Calculated properties

PET-OMat-S (machine-learned potential) run on Zn4S2SeTe [P-4m2] finished: mean atomic volume = 23.2 Å3/atom
PET-OMAD-S (machine-learned potential) run on InCdZr6 [F4132, cubic], 2 + 2 superlattice finished: mean atomic volume = 21.5 Å3/atom
PBEsol run on InZr2N [R-3m, rhombohedral] finished: mean atomic volume = 17.1 Å3/atom
PBEsol run on Mo2Nb2C3 [R-3m, rhombohedral], 2 + 2 superlattice finished: mean atomic volume = 11.7 Å3/atom
HSE06 run on NiCoIr2Sc4 [R-3m, rhombohedral], 2 + 2 superlattice finished: mean atomic volume = 16.0 Å3/atom
PBEsol run on Al2In2PNSb2 [Pmm2, orthorhombic], 1 + 1 superlattice finished: mean atomic volume = 23.6 Å3/atom
SevenNet-l3i5 (machine-learned potential) run on CdSc2O [R-3m] (remark: doubtful: it relaxed to a cell whose proportions differ from the given one's by over 8%) finished: mean atomic volume = 16.7 Å3/atom
PBEsol run on InCuY2C [P4/mmm, tetragonal] finished: mean atomic volume = 19.2 Å3/atom
r²SCAN run on YAgGe [P63/mmc] finished: mean atomic volume = 21.3 Å3/atom
PET-OMAD-S (machine-learned potential) run on Hf2Zr2C [P4/mmm], 3 + 3 superlattice finished: mean atomic volume = 18.7 Å3/atom
HSE06 run on Cu2MoTaTi2 [P21/m, monoclinic], 2 + 2 superlattice finished: mean atomic volume = 15.1 Å3/atom
PBEsol run on GaNi4Sr2Ge [Pmm2, orthorhombic], 1 + 1 superlattice finished: mean atomic volume = 18.8 Å3/atom
HSE06 run on ordered Na2Si0.5Ge0.5O3 [Cm, monoclinic], 1 + 1 superlattice finished: mean atomic volume = 13.4 Å3/atom
r²SCAN run on Rh3Ir3Hf4 [Cmme, orthorhombic], 2 + 2 superlattice finished: mean atomic volume = 16.7 Å3/atom
r2SCAN+D3(BJ) run on ordered Hf0.25Zr0.25Ti0.5Te2 [P2/m, monoclinic], 2 + 2 superlattice finished: mean atomic volume = 28.7 Å3/atom
HSE06 run on ordered PbSe0.5S0.5 [P4/mmm, tetragonal], 3 + 3 superlattice finished: mean atomic volume = 28.0 Å3/atom
PBEsol run on Sn2CaSe3 [P-3m1, trigonal] finished: mean atomic volume = 26.4 Å3/atom
HSE06 run on ordered Ba0.5Sr0.5CuSi2 [C2/m, monoclinic], 2 + 2 superlattice finished: mean atomic volume = 20.3 Å3/atom
HSE06 run on GaAg2 [Cmcm, orthorhombic] finished: mean atomic volume = 17.2 Å3/atom
mBEEF run on ordered Mo0.5W0.5Al5 [P312, trigonal], 1 + 1 superlattice finished: mean atomic volume = 15.0 Å3/atom
PBEsol run on Al2PtPdY4 [Pmm2, orthorhombic], 2 + 2 superlattice finished: mean atomic volume = 22.7 Å3/atom
PET-OMat-S (machine-learned potential) run on ZnSbP [R3m, rhombohedral] finished: mean atomic volume = 21.2 Å3/atom
PBEsol run on Ga2ZnCuHf4 [R-3m, rhombohedral] finished: mean atomic volume = 17.3 Å3/atom
SOGGA run on Na2GeO3 [Cmc21] finished: mean atomic volume = 13.9 Å3/atom; vs experimental value: volume = 13.78 Å³/atom (diffraction)
HSE06 run on GaYGe2 [P4/mmm, tetragonal] finished: mean atomic volume = 19.6 Å3/atom
rVV10 run on VHfSe2S2 [P3m1, trigonal], 4 + 4 superlattice finished: mean atomic volume = 21.8 Å3/atom
PBEsol run on CuKC2 [P42/mmc, tetragonal] finished: mean atomic volume = 22.2 Å3/atom; vs experimental value: volume = 22.92 Å³/atom (diffraction)
MACE-MPA-0 (machine-learned potential) run on Li2BaO2 [I41/amd, tetragonal] finished: mean atomic volume = 16.3 Å3/atom
r²SCAN run on rock-salt CdSe finished: mean atomic volume = 23.0 Å3/atom; vs experimental value: CdSe (P63mc): volume = 28.05 Å³/atom (diffraction)
r²SCAN run on AlPd3 [Pm-3m, cubic] finished: mean atomic volume = 14.5 Å3/atom
PBEsol run on SnTi2P [P63/mmc, hexagonal] finished: mean atomic volume = 17.5 Å3/atom
HSEsol run on Ni3RuTaTi [R3m, rhombohedral] finished: mean atomic volume = 12.8 Å3/atom